How well do first-principles methods describe EuHgSnS4 (Ama2)?

Band gap: calculated: r2SCAN+rVV10 0.19 eV; HSE06 hybrid DFT 1.59 eV | experiment: 2.14 eV (UV-vis-NIR diffuse reflectance)